Computed values

With GGA-PBE, we obtain for GdPtHgMg (F-43m) (at 3 GPa) a V/N of 21 Å³/atom.

Calculations on rock salt ThN with r²SCAN yield a V/N of 17 Å³/atom. In the lab, ThN (Fm-3m) shows a volume of 17.07 Å³/atom (diffraction).

Calculations on half-Heusler TiNiSi with revPBE yield a lowest optical phonon frequency at Γ (imaginary shown as negative) of 290.1 1/cm.

With PET-OMat-S (machine-learned potential), we obtain for delta-WN (P-6m2) a Voigt–Reuss–Hill shear modulus of 136.8 GPa, an E_Hill of 365.7 GPa, an elastic constant C11 of 635.0 GPa, an elastic constant C12 of 232.0 GPa, an elastic constant C13 of 266.6 GPa and an elastic constant C33 of 563.0 GPa. As measured, WN (phase not stated) has a Young's modulus of 390 GPa (single crystal).

With BLYP, we obtain for hexagonal WC (pressurized to 12 GPa) a V/N of 11 Å³/atom. In experiments on WC (P-6m2) at ambient pressure, the volume is 10.38 Å³/atom (300 K, diffraction).

Calculations on LiNbO3 (C2/m) with GGA-PBEsol (remark: doubtful) yield a CBM effective mass of 1.38 mₑ.

With RPBE, we obtain for FeCoPtNi (Pmmm) (+0.75% [010] uniaxial strain) a magnetic moment of 1.4 Bohr magnetons per atom. Measurements on unstrained Fe0.25Co0.25Ni0.25Pt0.25 (alloy, Fm-3m) find a saturation moment per atom of 1.456 μB (50 K, isothermal magnetization curve).

With GGA-PBE, we obtain for Ru (Fm-3m) a bulk modulus B of 309 GPa. Experiment gives Ru (P63/mmc) a bulk modulus of 320.8 GPa (298 K, isothermal).

Calculations on Mg2CrWO8 (Amm2) with GGA-PBEsol yield a CBM effective mass of 3.20 mₑ.

Calculations on In5AlN4P2 (Cm) with MACE-MPA-0+D3(BJ) (machine-learned potential) (remark: without LO-TO splitting) yield a maximum zone-center phonon frequency (no LO-TO splitting) of 607 1/cm.

Calculations on HfTiO4 (I-4m2) (+2% (001) biaxial strain) with PET-OMat-S (machine-learned potential) yield a V/N of 13 Å³/atom.

With GGA-PBE, we obtain for PtCu5Al2 (R-3m) (pressurized to 6 GPa) an electronic DOS in a window of about ±0.2 eV centered on the Fermi energy of 0.261 states/eV per atom.

With PET-OMat-S (machine-learned potential), we obtain for FeZn (Pm-3m) an E_f of 0.1 eV atom⁻¹.

With HSE06, we obtain for Ge9Si (I-4m2) (under +1.12% shear between [001] and [110]) a theoretical direct gap E_g,dir of 0.911 eV.

Calculations on zinc blende HgTe (+2.4% axial strain along [001] at fixed cross-section) with revPBE+D3(BJ) yield a ΔE vs. the undeformed cell of 2.919 meV/atom and a uniaxial stress (tension positive) of 1.109 GPa.

With HSE06, we obtain for YGaN2 (P3m1) (-2.4% biaxial strain in the (0001) plane) a theoretical direct gap E_g,dir of 2.618 eV.